## CdGa4P4S [R3m, #160]
HSE06+D3 results
average volume per atom: 20.5 Å³ per atom

## Cu2InAlTeS3 [P1]
r²SCAN results
average volume per atom: 21.7 Å³ per atom

## Hf4AlC2 [Cmcm]
GGA-PBEsol results
average volume per atom: 15.6 Å³ per atom

## yttrium rhodium arsenide Y4Rh7As6 [Im-3m, #229]
r²SCAN results
average volume per atom: 17.2 Å³ per atom

## NdP3O9·3H2O [P-6, #174]
r²SCAN results
average volume per atom: 10.6 Å³ per atom

## Ba2Sc2O5 [Pbam]
r²SCAN results
average volume per atom: 15.6 Å³ per atom

## Sr16MgGe14ReO48 [Fm-3m]
r²SCANh results
average volume per atom: 11.1 Å³ per atom

## IrAl31Sb8As24 [R3m, #160]
r²SCAN+rVV10 results
average volume per atom: 24.2 Å³ per atom

## La2MgO2Se2 [P-4m2]
r²SCAN results
average volume per atom: 21.9 Å³ per atom

## Mg16Sn8Ge8SbP31 [P1, #1]
r²SCANh results
average volume per atom: 23.6 Å³ per atom

## LiTlHPO3 [C2, #5]
r²SCAN+rVV10 results
average volume per atom: 13.5 Å³ per atom
experiment: volume = 13.84 Å³/atom (diffraction)

## Sc-Zr compound ScZr3 [Pm-3m, #221], NM calculation
r²SCAN results
average volume per atom: 23.4 Å³ per atom

## LaSbOSe2 [P4/nmm, #129]
rev-vdW-DF2 results
average volume per atom: 24.1 Å³ per atom

## CoCd3Zn4Sn8Sb16 [I-4, #82]
r²SCAN+rVV10 results
average volume per atom: 32.0 Å³ per atom

## MgAlBO4 [Pnma]
r²SCAN+rVV10 results
average volume per atom: 8.6 Å³ per atom
experiment: volume = 8.66 Å³/atom (diffraction)

## 1T-PtS2 [P-3m1, #164]
r²SCAN+rVV10 results
average volume per atom: 18.7 Å³ per atom
experiment: volume = 18.26 Å³/atom (diffraction)

## La-Cu-Sn compound La3CuSn2 [Pnma, #62]
r²SCAN+rVV10 results
average volume per atom: 29.9 Å³ per atom

## Lu-Ni-Al compound Lu2Ni2Al [Immm, #71]
r²SCAN+rVV10 results
average volume per atom: 17.3 Å³ per atom

## nickel palladium silicide Ni2PdSi4 [R-3m, #166]
r²SCAN results
average volume per atom: 13.6 Å³ per atom

## zirconium lead telluride Zr5Pb3Te [P6_3/mcm, #193]
r²SCAN results
average volume per atom: 23.3 Å³ per atom

## hafnium manganese phosphide HfMn4P2 [P4_2/mnm, #136]
r²SCAN results
average volume per atom: 12.9 Å³ per atom

## barium palladium silicide BaPdSi [P2_13, #198]
MS2 results
average volume per atom: 24.8 Å³ per atom

## potassium indium telluride K3In2Te4 [Pnnm, #58]
r²SCANh results
average volume per atom: 39.1 Å³ per atom

## gold silicide AuSi [Cmcm, #63]
r²SCAN+rVV10 results
average volume per atom: 20.7 Å³ per atom